First-principles data

GGA-PBEsol gives Cs2InBiI6 (cesium indium bismuth iodide) [R3, rhombohedral] a hole mass (harmonic mean over directions) of 0.049 m_e.
GGA-PBEsol predicts that Zr4NiPt3Ge4 (zirconium nickel platinum germanide) [Pm, monoclinic] (-1.5% uniaxial strain along [010]) has a density of states within about 0.4 eV of the Fermi level of 0.316 states/eV per atom, an energy relative to the unstrained cell of 2.279 meV/atom and a uniaxial stress, positive in tension of -2.832 GPa.
MEAM (force field) predicts that CsCl-type MnNi has a volume of 11.7 Å³ per atom. Experimentally, it has a volume of 13.23 Å³/atom (diffraction).
HSE06+D3 gives Sc4Se3Te3 [R-3m] (+1.5% biaxial strain in the (0001) plane, other dimensions held) a calculated band gap of 1.28 eV.
SevenNet-0 (machine-learned potential) predicts that stannic oxide [Fd-3m, cubic] (-3.6% uniaxial strain along [110]) has an energy relative to the unstrained cell of 7.751 meV/atom and a uniaxial stress, positive in tension of -4.533 GPa.
r²SCAN+D4 gives C12H12Br2Cl2CuN2 [P-1] (+1.5% biaxial strain in the (001) plane) a magnetic moment of 0.03 μB per atom.
r²SCAN+rVV10 gives S4Se4Sn3W [Pm, monoclinic] a density of 5.608 g/cm³, a mean distance to the nearest neighbour of 2.544 Å, a lattice constant a of 6.588 Å, a lattice constant b of 3.650 Å, a lattice constant c of 12.12 Å and a β of the conventional cell of 90.62 °.
mBEEF gives the Mo-Co compound MoCo5 [Cmmm, orthorhombic] a magnetic moment of 1.19 μB per atom.